LDA run on Cs2GeCl6 (space group Fm-3m), (111) surface, 5.7 Å film finished: ionization potential (IP) = 6.72 eV
GGA-PBE run on SrCaZn4P4 (space group C2/m) (remark: doubtful: it includes the strain energy of another functional's geometry) finished: E_mix (ref. CaZn2P2 and SrZn2P2, both P-3m1) = 5.257 meV per atom
GGA-PBE run on GaAlNAs(11-20) surface (space group #156), film 5.3 angstroms in thickness (remark: doubtful: it includes the strain energy of another functional's geometry) finished: surface energy γ = 0.45 J/m^2
r²SCAN run on TiVO4 (space group #119) (remark: doubtful) finished: density of states within about 0.4 eV of the Fermi energy = 0.429 states/eV per atom, spin polarization around the Fermi energy = 99.39 %
LDA run on α-SnO, sheet, 1L finished: cleavage energy = 0.57 J/m^2
r²SCAN run on B3 AlAs(110) surface, film 12.0 angstroms in thickness finished: electron affinity = 4.24 eV; vs observed: AlAs (F-43m): electron affinity 3.5 eV (300 K)
PET-MAD-S 1.6 (machine-learned potential) run on cubic Li2S finished: volume per atom = 15.3 A^3/atom; vs observed: volume 15.62 Å³/atom (diffraction)
GGA-PBE run on BaPSe3 (space group #14) finished: calculated bandgap = 2.12 eV
GGA-PBE run on W2Mo5(001) surface (space group #12), film 15.7 angstroms in thickness finished: surface energy γ = 3.16 J/m^2
EAM (force field) run on TaNi3 (space group #59) finished: volume per atom = 11.9 A^3/atom; vs observed: volume 12.34 Å³/atom (diffraction)
LDA run on HfZrTi2O8 (space group Pmmm) (remark: doubtful: it includes the strain energy of another functional's geometry) finished: E_mix (ref. HfTiO4 and ZrTiO4, both Pmmm) = -0.337 meV per atom
GGA-PBEsol run on HfTi3N2(010) surface (space group #38), film 10.4 angstroms in thickness finished: surface energy γ = 2.42 J/m^2
GGA-PBEsol run on Zn2SSe (space group #156), neutral missing S atom (v_{S}), supercell size: 36 atoms, reference: pure elements finished: defect formation enthalpy ΔHf = 3.82 eV
MACE-MPA-0 (machine-learned potential) run on SnBiSbTe4 (space group R3m), neutral Sb vacancy, 28-atom cell, from the pure elements (remark: doubtful: it includes the strain energy of another functional's geometry) finished: defect formation enthalpy ΔHf = 0.72 eV
MACE-MPA-0 (machine-learned potential) run on RuNiSi4 (space group #123) (remark: doubtful: it relaxed to a cell whose proportions differ from the given one's by over 8%) finished: volume per atom = 14.4 A^3/atom
r²SCAN run on Mo4SSeTe6 (space group #6), sheet, 1L finished: density of states within about 0.2 eV of the Fermi energy = 0.287 states/eV per atom
PET-OMat-S (machine-learned potential) run on TaW2N3 (space group P31c), neutral Ta vacancy, 36-atom cell, from the pure elements finished: defect formation enthalpy ΔHf = 0.17 eV
MACE-MPA-0 (machine-learned potential) run on Ta4CN (space group #164), substitutional B on the C site (B_{C}), sublattice concentration 1/4 finished: ΔE_sub = 0.92 eV
r²SCAN run on W2AlGaB2 (space group C2) finished: lattice parameter a = 3.214 Å, b-axis length = 13.81 Å, unit-cell edge length c = 3.118 Å
LDA run on NbH (space group #139) finished: calculated bandgap = 0.00 eV
vdW-DF-cx run on InGaBi2(001) surface (space group #115), film 4.8 angstroms in thickness (remark: doubtful) finished: density of states within about 0.2 eV of the Fermi energy = 0.308 states/eV per atom
AM05 run on Na3As-type Rb3Sb, substitutional Ge on the Sb site (Ge_{Sb}), sublattice concentration 1/6 (remark: doubtful: the moment doesn't fit the electron count, so bands are partly filled on this k-mesh) finished: total magnetization of the cell = 1.25 Bohr magnetons, largest local magnetic moment (spin contribution) = 0.737 Bohr magnetons
PET-OMat-S (machine-learned potential) run on CoAl(11-20) surface (space group #166), film 6.7 angstroms in thickness finished: surface energy γ = 1.87 J/m^2
SCAN run on GaAlSbAs (space group #160), substitutional Te on the Sb site (Te_{Sb}), sublattice concentration 1/7 (remark: doubtful: it includes the strain energy of another functional's geometry) finished: ΔE_sub = 0.50 eV